First-principles data

When SnZrS<sub>4</sub> [P3m1] (2/2 superlattice) is calculated with HSE06+D3(BJ), the calculated energy gap is 1.8 eV.
We ran GW (G₀W₀@r2SCAN) on yttrium niobate (YNbO<sub>4</sub>) [P2/c] and found that its calculated direct gap E<sub>g</sub>,dir is 5.548 eV. In experiments on YNbO4 (monoclinic fergusonite, C2/c), the band gap is 4.55 eV (powder, UV-vis diffuse reflectance).
When Ir3PtSn8 [Pm-3m] is calculated with HSE06, the ΔE<sub>f</sub> is -0.4 eV atom⁻¹.
When magnesium tungsten oxide (MgWO<sub>4</sub>) [I4<sub>1</sub>/a] is calculated with HSE06+BSE, the binding energy of the lowest Q = 0 exciton is 1.013 eV and the index of refraction at 589 nm (excitons included) is 2.120. When MgWO4 (P2/c) is measured, the refractive index is 2.2027 (at 633 nm, greatest principal value, prism coupler).
When TaV<sub>2</sub>WC<sub>4</sub> [R3m] is calculated with PBEsol, the frequency of the lowest Γ-point optical mode (negative values denote imaginary frequencies) is 74.46 cm⁻¹.
When TaSc<sub>2</sub>LiO<sub>6</sub> [R3] is calculated with MACE-MPA-0 (machine-learned potential), the average volume per atom is 12 Å³ per atom.
When VNbO<sub>5</sub> [Ama2] is calculated with r2SCAN, the m<sub>e</sub>* is 0.82 m_e.
We ran HSE06 on MnMg<sub>2</sub>I<sub>6</sub> [C2/m] and found that its m<sub>e</sub>* is 0.89 m_e.
We ran r2SCAN on PdCuSr<sub>2</sub>Cl<sub>8</sub> [Fmmm] (remark: not the ground state) and found that its average volume per atom is 25 Å³ per atom.
When Ti2AlN [P63/mmc] (-1% biaxial strain in the (0001) plane) is calculated with CHGNet 0.3.0 (machine-learned potential), the average volume per atom is 13 Å³ per atom.
We ran mBEEF on Ti2VSi3 [Amm2] (at 8 GPa) and found that its average volume per atom is 13 Å³ per atom.
When ZnLaSi [I-4m2] is calculated with MACE-MPA-0 (machine-learned potential), the B<sub>0</sub> is 70 GPa.
When LiIr [P-6m2] is calculated with RPA@r2SCAN (remark: doubtful: it includes the strain energy of another functional's geometry), the ΔE<sub>f</sub> is -0.2 eV atom⁻¹.
When HgTa<sub>8</sub> [I4/mmm] is calculated with PET-OMat-S (machine-learned potential), the frequency of the lowest Γ-point optical mode (negative values denote imaginary frequencies) is 62.18 cm⁻¹.
When Na2SeO4 [I-42m] is calculated with r2SCAN, the static ε<sub>r</sub> is 4.
We ran N12 on In2AlBAs4 [Amm2] (remark: without LO-TO splitting) and found that its highest phonon wavenumber at q = 0 (without LO–TO splitting) is 527 cm⁻¹.
When CuBa [R-3m] is calculated with SevenNet-l3i5 (machine-learned potential), the ΔE<sub>f</sub> is -0.1 eV atom⁻¹.
We ran PBEsol on MoVF<sub>6</sub> [R-3] (uniaxial strain ∥ [11-20]: +1.5%) (remark: without LO-TO splitting) and found that its highest phonon wavenumber at q = 0 (without LO–TO splitting) is 504 cm⁻¹.
We ran PBEsol on InSrCsI<sub>6</sub> [P312] and found that its Hill-averaged shear modulus G<sub>H</sub> is 2.25 GPa, its E<sub>Hill</sub> is 6.19 GPa, its elastic stiffness c11 is 15.09 GPa, its elastic stiffness c12 is 10.55 GPa and its elastic stiffness c13 is 6.89 GPa.
We ran r2SCAN+D3(BJ)-ATM on GaCu<sub>3</sub>Zr<sub>2</sub> [R-3m] and found that its magnetic moment is 0.4 μB per atom.
We ran r2SCAN on Zn<sub>4</sub>Hg<sub>2</sub>S<sub>3</sub>Se<sub>3</sub> [P3m1] (+2% strain along the [0001] axis, no transverse cell relaxation) and found that its frequency of the lowest Γ-point optical mode (negative values denote imaginary frequencies) is 22.12 cm⁻¹.
We ran PBEsol on LaBr<sub>2</sub>Cl [Cmcm] and found that its average volume per atom is 30 Å³ per atom.
When BiInK<sub>2</sub>I<sub>5</sub>Br [P1] is calculated with PBEsol, the m<sub>e</sub>* is 0.38 m_e.
We ran HSE06 on L12 GaFe<sub>3</sub> [Pm-3m] and found that its average volume per atom is 13 Å³ per atom. When it is measured, the volume is 12.45 Å³/atom (diffraction).
We ran HSEsol on Ca2Mg3Zn [R-3m] and found that its calculated energy gap is 0.0 eV.
We ran HSE06 on Ta<sub>2</sub>ZrHfGe<sub>2</sub> [I4mm] (uniaxial strain ∥ [110]: +1%) and found that its mean density of states in a window of roughly ±0.2 eV centred on E<sub>F</sub> is 0.333 states/eV per atom, its elastic strain energy is 1.862 meV atom⁻¹ and its applied uniaxial stress (σ > 0 for tension) is 3.218 GPa.
When Ag<sub>5</sub>Pt [P-6m2] is calculated with HISS, the mean density of states in a window of roughly ±0.2 eV centred on E<sub>F</sub> is 0.233 states/eV per atom.
When TlOsCl<sub>6</sub> [R-3m] is calculated with r2SCAN+rVV10, the magnetic moment is 0.0 μB per atom.
We ran HSE06 on Mg<sub>4</sub>SO<sub>3</sub> [Amm2] and found that its speed of sound (shear waves, polycrystal) is 2.981 km/s and its elastic Debye temperature θ<sub>D</sub> is 409.7 K.
When TaNa<sub>3</sub>SSe<sub>3</sub> [R3m] is calculated with DD-r2SCANH, the calculated direct gap E<sub>g</sub>,dir is 5.847 eV.
When W<sub>4</sub>MoZr [F-43m] is calculated with OFR2, the mean density of states in a window of roughly ±0.2 eV centred on E<sub>F</sub> is 1.116 states/eV per atom.
When RhScLiSb [F-43m] is calculated with HSE06, the calculated direct gap E<sub>g</sub>,dir is 1.483 eV.